Calculated properties

Formula & experiment & Functional & Remark & Maximum zone-center phonon frequency (no LO-TO splitting) [1/cm] \\
\hline
brucite (magnesium hydroxide) & highest zone-centre phonon 3697 cm⁻¹ (brucite, powder, FTIR) & r2SCAN+rVV10 & without LO-TO splitting & 3823 \\